DFT results

Within PBE+U, CoF6MgSr in No. 163 is found to have a max. atomic spin moment m_s of 2.790 μB.
A two-dimensional structure of Bi2Te3 was studied in PBE+D3(BJ), where its electron affinity equals 3.65 eV.
CuO2Tl in No. 194 (under 12 GPa pressure) was studied in PBE+D4+U (remark: doubtful), where its DOS near E_F (about ±0.2 eV) equals 0.123 states/eV per atom.
Within GGA-PBE, antiperovskite Mn3PdN in Pm-3m (spins ferromagnetic) is found to have a DOS near E_F (about ±0.4 eV) of 0.818 states/eV per atom, a spin polarisation in the vicinity of the Fermi level of 12.94 % and a max. atomic spin moment m_s of 2.949 μB.
AlCuO2 in No. 160 was studied in PBE+U+D3(BJ) (remark: doubtful), where its DOS near E_F (about ±0.2 eV) equals 0.182 states/eV per atom.
CuPt-ordered AlAs2Ga in No. 160 was studied in LDA (VWN), where its calculated band gap equals 0.44 eV.
Within r²SCAN, AsIn2N in No. 160 (uniaxial ε_[0001] = +2%, ε_⊥ = 0) is found to have a mean nearest-neighbour (NN) spacing of 2.340 Å, a smallest first-neighbour distance of indium of 2.173 Å and a d_max from In to its first coordination shell of 2.630 Å.
Within GW (G₀W₀@PBEsol), alpha-GeSe in Pnma is found to have a calculated band gap of 0.98 eV. In the lab, GeSe (Pnma) shows a band gap of 1.1 eV (orthorhombic distorted rocksalt).
Within LDA, a two-dimensional structure of CrGeTe3 (both in-plane lattice constants changed by +3.6%) is found to have an ionization potential of 5.59 eV.
cubic O3PbTi (under 4 GPa pressure) was studied in PBE0, where its calculated band gap equals 3.37 eV.
A sheet of InS (on the lattice of InSe) was studied in PBE0@PBE, where its electron affinity equals 4.33 eV.
Within GGA-PBEsol, Cl4Li2Mn in No. 69 ((001) biaxial strain, ε = +1.5%) (remark: doubtful) is found to have a m_h* (harmonic average over directions) of 3.266 m_0.
Within LDA, AlAs5Ga4 in No. 119 (constrained to the Ga4AlP5 lattice) is found to have a calculated band gap of 1.15 eV. Experimentally, Al0.2Ga0.8As (alloy, F-43m) has a band gap of 1.76 eV (film, low temperature, -400 mV bias, photocurrent onset).
Within HSE06, zinc-blende CSi (uniaxial ε_[110] = +1.5%, ε_⊥ = 0) is found to have a calculated lowest direct band-gap energy E_dir of 5.597 eV. In the lab, unstrained CSi (cubic, F-43m) shows a smallest direct gap of 6.0 eV (300 K).
Within optB88-vdW, AlB2P3 in No. 164 is found to have a DOS near E_F (about ±0.4 eV) of 0.245 states/eV per atom.
Within GGA-PBE, F6TiTl3 in No. 225 is found to have a DOS near E_F (about ±0.2 eV) of 0.756 states/eV per atom, a spin polarisation in the vicinity of the Fermi level of 78.07 % and a max. atomic spin moment m_s of 0.483 μB.
Within GGA-PBE, AlGa2In2Sb5 in No. 160 ((0001) biaxial strain, ε = +1.5%) is found to have a V/N of 33.3 Å^3/atom.
Re in Fm-3m was studied in LAK, where its calculated band gap equals 0.00 eV. Experimentally, Re (P63/mmc) has a band gap of 0 eV (a metal, no gap).
CdGd2Pt2 in No. 127 was studied in PBE+U, where its formation energy from the elements equals -0.97 eV per atom.
Within PET-OMAD-S (machine-learned potential), B1 BrRb ([001] axis strained uniaxially by -1%) is found to have a strain-induced change in total energy of 0.381 meV atom⁻¹ and a uniaxial stress (tension positive) of -0.323 GPa.
Within PET-OMat-S (machine-learned potential), AuCeSn in No. 186 ([0001] axis strained uniaxially by +2%) is found to have a V/N of 25.8 Å^3/atom. In the lab, unstrained AuCeSn (P63mc) shows a volume of 24.89 Å³/atom (diffraction).
Within GGA-PBEsol, CoGe in R-3m (+1% biaxial strain in the (11-20) plane) is found to have a unit-cell parameter c of 11.08 Å, a ρ of 8.780 g/cm^3, a mean nearest-neighbour (NN) spacing of 2.445 Å, a smallest first-neighbour distance of germanium of 2.445 Å, a d_max from Ge to its first coordination shell of 2.461 Å and an out-of-plane strain ε_⊥ for the (11-20) orientation of -1.092 %. In the lab, unstrained CoGe (Ni3Sn4 type, C2/m) shows a density of 8.24 g/cm³ (pycnometric).
HgS2Zn in No. 156 ((0001) biaxial strain, ε = +1.6%) was studied in Stillinger-Weber (force field), where its V/N equals 22.7 Å^3/atom.
CdClPSr in No. 25 was studied in GGA-PBE, where its V/N equals 27.3 Å^3/atom.
Within PET-OMat-S (machine-learned potential), LaSc2FeO6 in R3 is found to have a Hill shear modulus of 59.68 GPa, a Hill-averaged Young's modulus of 157.4 GPa, an elastic stiffness constant C11 of 256.3 GPa, an elastic stiffness constant C12 of 129.2 GPa, an elastic stiffness constant C13 of 92.63 GPa and an elastic stiffness constant C33 of 190.3 GPa.
Within PBE+rVV10L, a two-dimensional structure of MgS2Sn (uniaxial ε = +4% along the shortest lattice translation) (remark: doubtful) is found to have an electron affinity of 4.67 eV.
RhPtAl2 in P4/mmm (-0.75% biaxial strain in the (001) plane) was studied in PET-MAD-S 1.6 (machine-learned potential), where its V/N equals 13.8 Å^3/atom.
Within PBE+D3(BJ), HfSSe in No. 156 is found to have a lattice parameter a of 3.655 Å, a unit-cell parameter c of 29.63 Å, a ρ of 7.013 g/cm^3 and a mean nearest-neighbour (NN) spacing of 2.588 Å.
Within PET-OMat-S (machine-learned potential), Cd2MgS4Zn in No. 156 ([11-20] axis strained uniaxially by +1.6%) is found to have a strain-induced change in total energy of 1.037 meV atom⁻¹ and a uniaxial stress (tension positive) of 0.855 GPa.
CoRu4 in No. 166 ((0001) biaxial strain, ε = -1.2%) was studied in PET-OMat-S (machine-learned potential), where its strain-induced change in total energy equals 7.480 meV atom⁻¹ and its mean biaxial stress (tension positive) equals -7.788 GPa.
Within GGA-PBEsol, Cd4HgTe5 in No. 160 is found to have an elastic stiffness constant C33 of 69.09 GPa, an elastic stiffness constant C44 of 12.53 GPa, a Poisson's ratio from the Hill-averaged bulk and shear moduli of 0.347, a longitudinal sound speed in the polycrystalline material of 3.173 km s⁻¹, an aggregate shear-wave velocity V_S of 1.537 km s⁻¹ and a θ_D from elastic constants of 157.2 K.
Within vdW-DF2, Pb2TiMoO6 in I4/m is found to have a DOS near E_F (about ±0.2 eV) of 0.479 states/eV per atom.